{"formula": "Ba2F12GePb", "sg": "No. 12", "case": "-4.5% uniaxial strain along [010]", "xc": "GGA-PBEsol", "me* [m0]": 1.21}
{"formula": "TaNbW2Si8", "sg": "Cmmm", "case": "Cmmm order with 50% unlike pairs", "xc": "GGA-PBE", "electronic DOS in a window of about ±0.4 eV centered on the Fermi energy [states/eV per atom]": 0.245}
{"formula": "AlAsGaSb", "sg": "No. 156", "xc": "PET-MAD-S 1.6 (machine-learned potential)", "elastic stiffness constant C44 [GPa]": 27.54, "Hill-averaged Poisson ratio": 0.258, "empirically predicted hardness HV [GPa]": 4.902, "speed of sound (longitudinal, polycrystalline) [km s⁻¹]": 4.624, "S-wave velocity of the polycrystalline material [km s⁻¹]": 2.640, "Debye temperature (elastic) [K]": 294.3}
{"formula": "C15 TaV2", "sg": "No. 227", "xc": "optB88-vdW", "ΔEf [eV atom⁻¹]": -0.10}
{"formula": "GeSi2", "sg": "No. 44", "case": "at 2 GPa", "xc": "DFT-LDA", "average volume per atom [Å3/atom]": 19.8}
{"formula": "In3As2Sb", "sg": "Cm", "xc": "r²SCAN", "remark": "doubtful: it includes the strain energy of another functional's geometry", "E − E(Cm order, 50% unlike pairs) [meV atom⁻¹]": 5.719}
{"formula": "barium tin titanium oxide (Ba3SnTi2O9)", "sg": "No. 35", "xc": "GGA-PBEsol", "me* [m0]": 1.06}
{"formula": "RbMnTe2", "sg": "I-4m2", "case": "+3% biaxial strain in the (100) plane", "xc": "GGA-PBE", "average volume per atom [Å3/atom]": 36.6}
{"formula": "cubic O3PbTi", "xc": "revTPSS", "lowest optical-branch frequency at the BZ center (negative for an imaginary mode) [cm^-1]": -89.65}
{"formula": "wurtzite BP", "sg": "No. 186", "case": "+3% uniaxial strain along [11-20]", "xc": "GGA-PBE", "energy relative to the unstrained structure [meV atom⁻¹]": 12.12, "uniaxial stress σ (positive in tension) [GPa]": 10.88}
{"formula": "alpha-cristobalite SiO2", "sg": "P41212", "xc": "GGA-PBEsol", "average volume per atom [Å3/atom]": 14.9, "lab value": "volume 14.40 Å³/atom (338 K, diffraction)"}
{"formula": "Hg4SeTe3", "sg": "No. 156", "xc": "SevenNet-l3i5 (machine-learned potential)", "remark": "without LO-TO splitting", "maximum zone-center phonon frequency (no LO-TO splitting) [cm^-1]": 147}
{"formula": "Ni", "case": "+1.6% uniaxial strain along [001], other dimensions held", "xc": "EAM (force field)", "energy relative to the unstrained structure [meV atom⁻¹]": 2.095, "uniaxial stress σ (positive in tension) [GPa]": 3.829}
{"formula": "Mo9PtRuCu", "sg": "P4mm", "xc": "GGA-PBEsol", "ΔEf [eV atom⁻¹]": 0.10}
{"formula": "TaAl", "sg": "P4/mmm", "xc": "DFT-LDA", "calculated band-gap energy [eV]": 0.00, "lab value": "TaAl (phase not stated): band gap 0 eV (metallic, no gap)"}
{"formula": "TiMn5Sn2", "sg": "Amm2", "case": "+3% biaxial strain in the (100) plane", "xc": "GGA-PBE", "remark": "doubtful", "electronic DOS in a window of about ±0.2 eV centered on the Fermi energy [states/eV per atom]": 0.854, "spin polarization near the Fermi level [%]": -11.92, "largest atomic spin magnetic moment [Bohr magnetons]": 2.361, "energy relative to the unstrained structure [meV atom⁻¹]": 17.35, "mean in-plane stress (negative in compression) [GPa]": 5.927}
{"formula": "chromium manganese chloride (CrMnCl6)", "sg": "No. 146", "xc": "DFT-LDA", "net magnetization [Bohr magnetons per atom]": 0.13}
{"formula": "D03 Fe3Ni", "xc": "r²SCAN", "electronic DOS in a window of about ±0.2 eV centered on the Fermi energy [states/eV per atom]": 0.687, "mean carrier speed at the Fermi energy [10⁵ m/s]": 3.369, "spin polarization near the Fermi level [%]": -62.37, "largest atomic spin magnetic moment [Bohr magnetons]": 2.940}
{"formula": "GeBi2Te4", "case": "sheet, -0.8% uniaxial strain in its plane, at right angles to a shortest lattice vector", "xc": "PW91", "E_vac − E_CBM [eV]": 3.97}
{"formula": "hexagonal B2Nb", "xc": "r²SCAN", "remark": "without LO-TO splitting", "maximum zone-center phonon frequency (no LO-TO splitting) [cm^-1]": 785}
{"formula": "wurtzite CdSe", "case": "+2.25% shear strain between [11-20] and [1-100]", "xc": "HSEsol", "calculated lowest direct bandgap [eV]": 1.560, "lab value": "unstrained CdSe (P63mc): band gap 1.7 eV (bulk)"}
{"formula": "CuPt-ordered As2GaIn", "xc": "CHGNet 0.3.0 (machine-learned potential)", "lowest optical-branch frequency at the BZ center (negative for an imaginary mode) [cm^-1]": 33.26}
{"formula": "indium aluminum arsenide (InAl3As4)", "sg": "No. 215", "case": "+1.5% uniaxial strain along [001]", "xc": "GW (G0W0@PBE)", "calculated lowest direct bandgap [eV]": 1.793}
{"formula": "3C-CSi", "xc": "GGA-PBE", "energy relative to wurtzite [meV atom⁻¹]": -2.90}